Zn$_2$Ti (Fd$\bar{3}$m) | r2SCAN | average volume per atom 14.8 A^3/atom [lab value: Zn2Ti (P63/mmc): volume = 15.19 Å³/atom (diffraction)]